First-principles data

the Hf₂PdCu₂(101) surface [P4/mbm] (12.3 Å thick film) was studied in HISS, where its E_vac − E_F equals 3.67 eV.
FeCoPd₂Ni₅ [Cm] was studied in HSE06, where its total magnetic moment per atom equals 1.16 μ_B/atom.
the Ca₂V₂O₇(110) surface [C2/m] (11.2 Å thick film) was studied in MACE-MPA-0 (machine-learned potential), where its surface formation energy equals 0.52 J m-2.
Within BEEF-vdW, Ni substituting for Co (11-fold site) in MnCo5Ge3 [P63/mcm] (1 in 20) (remark: not the ground state) is found to have a largest local magnetic moment (spin contribution) of 2.794 μB.
In the lab, PdCu3 (Fm-3m) shows a band gap of 0 eV (a metal, no gap). PdCu₃ [P6₃/mmc] was studied in r2SCAN+D3(BJ), where its calculated E_g equals 0.00 eV.
GaPb₅STe₅ [P1] (near configuration) was studied in HSE06 (remark: doubtful: it includes the strain energy of another functional's geometry), where its pair interaction energy E_int (negative values indicate attraction) equals -0.269 eV.
Within SevenNet-0 (machine-learned potential), a neutral Sc interstitial in Sc₃RuGa₃Ge₂ [P31m] (54-atom supercell, referenced to the pure elements) is found to have a defect formation enthalpy ΔH_f of 1.30 eV.
the Y₄PtIn₃(110) surface [P4/mmm] (5.0 Å thick film) was studied in PBEsol, where its E_vac − E_F equals 3.35 eV.
Within PET-OMat-S (machine-learned potential), a neutral Al vacancy in MoPd6Al [P4/mmm] (32-atom cell, from the pure elements) is found to have a defect formation enthalpy ΔH_f of 2.81 eV.
Within rVV10, Fe replacing Pt in 1T-PtS₂ (11.1% Fe-doped) (remark: doubtful: the moment doesn't fit the electron count, so bands are partly filled on this k-mesh) is found to have a total magnetic moment per cell of 1.481 μB and a largest local magnetic moment (spin contribution) of 1.230 μB.
In experiments on AgInO2 (R-3m), the optical gap is 2.1 eV (from a Tauc plot, at an unstated temperature, by diffuse reflectance, on a powder). Within DSH, Y replacing In in delafossite AgInO₂ [R3̄m] (site fraction 1/7) is found to have a calculated maximum bandgap in the neighbourhood of the Fermi energy of 2.620 eV and a calculated energy gap between occupied and unoccupied states of 2.620 eV.
Within r2SCAN+D4, S substituting for Cl in Cs2AgAuCl2Br4 [I4/mmm] (1 in 8) is found to have a ΔE_sub of 2.73 eV.
Within HSE06, the CoPdSi(100) surface [P4/nmm] (7.0 Å thick film) (remark: doubtful: it includes the strain energy of another functional's geometry) is found to have a surface formation energy of 2.10 J m-2.
Within LDA, RbNiInCl₆ [P312] (remark: doubtful) is found to have a reciprocal of the direction-averaged inverse hole effective mass of 9.193 m0.
Within PBEsol, a neutral vacant Pt site in Nb₆PtGe [Pm3̄] (cell size N_atoms = 32) is found to have a density of states within about 0.4 eV of the Fermi energy of 1.145 states/eV per atom.
Within r²SCAN, the CoO(101̄0) surface [P6₃mc] (11.7 Å thick film) (remark: not the ground state) is found to have a total magnetic moment per atom of 1.43 μ_B/atom.
the Os₂B₃(101̄0) surface [P6₃/mmc] (5.1 Å thick film) was studied in PBEsol, where its E_vac − E_F equals 5.28 eV.
Within SOGGA, CaRh₂GaSi [P4/nmm] (remark: doubtful: it includes the strain energy of another functional's geometry) is found to have a formation energy from the elements of -0.86 eV per atom.
4H-Ge [P63/mmc] was studied in HSE06, where its calculated maximum bandgap in the neighbourhood of the Fermi energy equals 0.617 eV and its calculated energy gap between occupied and unoccupied states equals 0.617 eV.
Within SG4, a (100)-oriented film of Ta₇Mo (t_film ≈ 9 Å, surface ∥ parent {110}_cubic) is found to have an E_vac − E_F of 4.70 eV.
Within HSE06, the (010) surface of Zr5C4N [Immm] (4.6 Å film) is found to have a density of states within about 0.2 eV of the Fermi energy of 0.220 states/eV per atom.
Vanadium replacing Mn in MnIr₂Co [P4/mmm] (site fraction 1/8) was studied in r²SCAN (remark: doubtful: the cells may be in different spin or electronic states, so their differences needn't come from the stated change), where its lattice constant a equals 3.848 Å, its c-axis lattice parameter equals 3.561 Å, its average distance from the impurity site to the 12 nearest atoms equals 2.630 Å and its relative change in volume per atom equals -0.872 %.
Within PET-OMat-S (machine-learned potential), the (010) surface of Sc3FeC4 [Immm] (10.8 Å film) is found to have a surface formation energy of 2.10 J m-2.
Within PET-OMat-S (machine-learned potential), a neutral vacant vanadium site in Ti₂V₂C₃N [R3̄m] (32-atom supercell, referenced to the pure elements) is found to have a defect formation enthalpy ΔH_f of 5.02 eV.
Within MS1, the CdHg₂S₃(100) surface [Cmc2₁] (12.4 Å thick film) is found to have an E_vac − E_VBM of 5.33 eV.
Within mBEEF, a freestanding sheet of Ti₃Se₂ [I4/mmm] (layer count 1) (remark: doubtful: it includes the strain energy of another functional's geometry) is found to have a formation energy from the elements of -0.95 eV per atom.
Within HSE06, rock-salt TaC [Fm-3m] is found to have a density of states within about 0.4 eV of the Fermi energy of 0.252 states/eV per atom.
the TiIn(110) surface [Pmma] (10.2 Å thick film) was studied in HSE06, where its calculated E_g equals 0.00 eV.
Re replacing Mn in BaMnRhP₂ [I4̄m2] (site fraction 1/5) was studied in PBEsol+DMFT, where its maximum dynamically screened moment of a d shell in the paramagnetic state equals 0.671 μB and its highest instantaneous on-site magnetic moment of the d electrons equals 2.088 μB.
Within SCAN+rVV10, a neutral C interstitial in Co2PdNi [P-6m2] (36-atom cell, from the pure elements) (remark: doubtful: it includes the strain energy of another functional's geometry) is found to have a defect formation enthalpy ΔH_f of 0.41 eV.
Within r²SCAN, Sc₅ZrSb₆ [C2/m] is found to have a shortest nearest-neighbor distance of 2.932 Å.
Within TM, Hf2GaAl3 [R-3m] is found to have a density of states within about 0.4 eV of the Fermi energy of 0.363 states/eV per atom.